Simulation summary

trigonal PdTe2 (palladium ditelluride) (space group P-3m1, no. 164) by rev-vdW-DF2 -> volume 24.7 Å³/atom [experiment: volume 23.90 Å³/atom (113 K, diffraction)]
MgCo3Cr8O16 (space group P-4m2) by PBE+U -> largest spin moment on one atom 2.950 μB
tetragonal MgZnO2 (space group I41/amd, no. 141), uniaxial strain ε = +1% along [100] by PBEsol -> lowest optical phonon at the zone centre (negative if imaginary) 152.3 cm⁻¹, mean electronic relative permittivity 4.197, long-wavelength refractive index (mean over directions) 2.049
Nd2Li3Ag (space group R-3m), +3% uniaxial strain along [0001], other dimensions held by PBEsol (remark: doubtful: the cells may be in different spin or electronic states, so their differences needn't come from the stated change) -> density of states within about 0.2 eV of the Fermi level 2.646 states/eV per atom, spin polarisation near the Fermi level 73.15 %, largest spin moment on one atom 3.413 μB, energy relative to the unstrained cell 0.087 meV/atom
NbPBr (space group P-6m2) by LDA (remark: without LO-TO splitting) -> highest zone-center phonon 306 cm-1
PdPtGe (space group Pm), +1.6% biaxial strain in the (010) plane by rSCAN -> density of states within about 0.2 eV of the Fermi level 0.227 states/eV per atom
L10 NiFe (space group P4/mmm), +3% uniaxial strain along [001] by PBEsol -> mean transverse strain -1.105 %
rhombohedral Li2NbBiO6 (space group R3, no. 146) by PBEsol -> hole mass (harmonic mean over directions) 2.066 m_e
orthorhombic zinc germanium dinitride (space group Pna21, no. 33), +3% shear, axes [001] and [010] by PBE+D3(BJ) -> electron effective mass 0.17 m_e
AuCu2 (space group Fd-3m) by PBEsol -> volume 13.2 Å³/atom
rock-salt indium(III) antimonide (space group Fm-3m, no. 225) by RPBE -> calculated band gap 0.00 eV [experiment: InSb (cubic, F-43m): band gap 0.18 eV (300 K)]
orthorhombic FeCoPtNi (space group Pmm2, no. 25), uniaxial strain ε = +1.6% along [010] by PBE -> density of states within about 0.2 eV of the Fermi level 0.991 states/eV per atom, mean Fermi velocity 2.824 10⁵ m/s, spin polarisation near the Fermi level -61.58 %, largest spin moment on one atom 2.758 μB
rhombohedral Zn2SnSiO6 (space group R3, no. 146) by PBE -> volume 10.6 Å³/atom
monoclinic Ga5AlP5As (space group Cm, no. 8), at a pressure of 1 GPa by HSE06@PBE -> calculated band gap 1.21 eV
rhombohedral NaBrF6 (space group R-3, no. 148) by vdW-DF-C09 -> volume 12.9 Å³/atom
MgZnSnO4 (space group Imma) by GLLB-SC -> electron effective mass 0.35 m_e
orthorhombic HfNb3Si4 (space group Pmmn, no. 59) by PBE (remark: doubtful: it includes the strain energy of another functional's geometry) -> formation energy -0.37 eV/atom
hexagonal Co2Pt2SiGe (space group P-6m2, no. 187), at a pressure of 4 GPa by revPBE -> calculated band gap 0.00 eV
rhombohedral InAlP2 (space group R3m, no. 160), in the GaAlP2 lattice by HSE06@PBE -> calculated smallest direct gap 2.959 eV [experiment: Al0.5In0.5P (alloy, F-43m): smallest direct gap 2.61 eV (film, 6e+17 carriers per cm³, p-type cladding layer in laser structure, photoreflectance)]
trigonal InGaAlP3 (space group P3m1, no. 156), +2.25% biaxial (11-20) strain at constant perpendicular cell length by PBE+D3(BJ) -> hole mass (harmonic mean over directions) 0.248 m_e
rhombohedral GaAlPSb (space group R3m, no. 160), -1.5% (10-10) biaxial strain by PET-OMat-S (machine-learned potential) -> lowest optical phonon at the zone centre (negative if imaginary) 62.50 cm⁻¹
tetragonal Ca2ScNbO6 (space group P4/mmm, no. 123) by r2SCAN -> lattice constant a 4.004 Å, lattice constant c 8.059 Å, density 4.037 g/cm³, mean distance to the nearest neighbour 2.107 Å
CsLiTa2O6 (space group Fm-3m) by LDA -> electron effective mass 0.39 m_e
Pb2ZrTiO6 (space group Pmm2), +2.4% biaxial strain in the (010) plane by LDA (remark: doubtful) -> electron effective mass 0.47 m_e